GdLa2V2C6 (I4/mmm) by PBE+U -> maximum site-projected spin moment 6.850 μ_B
Mn7CoO12 (No. 148) by PBE+U -> maximum site-projected spin moment 3.970 μ_B
ScCoNiO4 (No. 26) by r2SCAN -> maximum site-projected spin moment 1.910 μ_B
Ni by PBE (remark: doubtful) -> maximum site-projected spin moment 0.113 μ_B; vs measured: ordered moment = 0.62 μB (for Ni, neutron scattering)
CoCdZn2O4 (No. 6) by PBE -> maximum site-projected spin moment 2.546 μ_B
CrFeO3 (R3c), +1% biaxial strain in the (0001) plane by PBE -> maximum site-projected spin moment 3.653 μ_B, strain energy E_s 1.895 meV atom⁻¹, half-trace of the in-plane stress tensor (compression negative) 3.297 GPa
cubic double perovskite Sr2NiWO6 by PBE -> maximum site-projected spin moment 1.730 μ_B; vs measured: Sr2NiWO6 (tetragonal B-site ordered double perovskite, I4/m): ordered moment = 1.9 μB (for Ni, 1.5 K, neutron powder diffraction)
MgCoO2 (No. 166) by HSE03 -> maximum site-projected spin moment 2.623 μ_B
La2FeGaO6 (R-3), on the lattice of La2FeAlO6 by r²SCANh -> maximum site-projected spin moment 3.987 μ_B
NdOI (P4/nmm) by r2SCAN -> maximum site-projected spin moment 2.677 μ_B
HgVF6 (No. 132) by PBE+U -> maximum site-projected spin moment 0.990 μ_B
Fe6SiO8 (No. 186) by PBE+U -> maximum site-projected spin moment 3.700 μ_B
Sr2NbRuO6 (No. 124) by LDA -> maximum site-projected spin moment 0.274 μ_B, relative energy vs. I4/m ordering 19.12 meV atom⁻¹
BaPbRu2O6 (No. 44) by HSEsol -> maximum site-projected spin moment 1.126 μ_B
VWO5 (No. 31) by PBE (remark: doubtful) -> maximum site-projected spin moment 0.791 μ_B
LaCo5 (Cccm), -3.6% uniaxial strain along [010] by LDA -> maximum site-projected spin moment 1.218 μ_B, strain energy E_s 5.650 meV atom⁻¹, applied uniaxial stress (σ > 0 for tension) -3.927 GPa; vs measured: unstrained LaCo5 (P6/mmm): ordered moment = 1.6 μB (for Co, 293 K, time-of-flight neutron powder diffraction)
K2Ge2Cr2O7 (No. 1) by PBE+U -> maximum site-projected spin moment 3.700 μ_B
Li5CoMn2O8 (No. 5) by PBE+U -> maximum site-projected spin moment 3.090 μ_B
orthorhombic CrVO4 (Cmcm), +2.4% biaxial strain in the (010) plane by r²SCAN+rVV10 (remark: not the ground state) -> maximum site-projected spin moment 2.800 μ_B; vs measured: unstrained CrVO4 (CrVO4 type, Cmcm): ordered moment = 2.1 μB (for Cr, neutron diffraction)
CoNi2SO6 (No. 146) by PBE -> maximum site-projected spin moment 2.472 μ_B
KNaNiF4 (No. 123) by PBE+U -> maximum site-projected spin moment 1.820 μ_B
BaGdGe (No. 62) by PBE+U -> maximum site-projected spin moment 7.110 μ_B
Ba2OsGaO6 (No. 225), on the lattice of Sr2OsGaO6 by r2SCAN -> maximum site-projected spin moment 1.308 μ_B
Na4CrNi3O8 (No. 166) by PBE+U -> maximum site-projected spin moment 2.250 μ_B
cubic Sr2NiMoO6, at 4.5 GPa by r²SCAN+rVV10 -> maximum site-projected spin moment 1.670 μ_B; vs measured: Sr2NiMoO6 (I4/m) at ambient pressure: ordered moment = 1.92 μB (for Ni, 2 K, neutron powder diffraction)
CdMnSeTe (No. 160), spins alternating (10-11) planes by PBE -> maximum site-projected spin moment 4.673 μ_B
CsFeHfF7 (No. 63) by r2SCAN -> maximum site-projected spin moment 3.730 μ_B
NbMo2ReS8 (No. 156), -1.5% biaxial strain in the (0001) plane by LDA (remark: doubtful) -> maximum site-projected spin moment 0.005 μ_B
antifluorite K2ReBr6, +2.4% biaxial strain in the (001) plane by r2SCAN (remark: not the ground state) -> maximum site-projected spin moment 2.519 μ_B, strain energy E_s 2.026 meV atom⁻¹, half-trace of the in-plane stress tensor (compression negative) 0.415 GPa
NaV3S2O14 (R32) by r2SCAN -> maximum site-projected spin moment 0.000 μ_B
AgCoAsO4 (P21/c) by r2SCAN -> maximum site-projected spin moment 2.660 μ_B
LiMnO2 (No. 13), +4.5% shear strain between [001] and [010] by rSCAN -> maximum site-projected spin moment 3.608 μ_B; vs measured: unstrained LiMnO2 (Pmmn): ordered moment = 3.69 μB (for Mn, 11 K, neutron powder diffraction)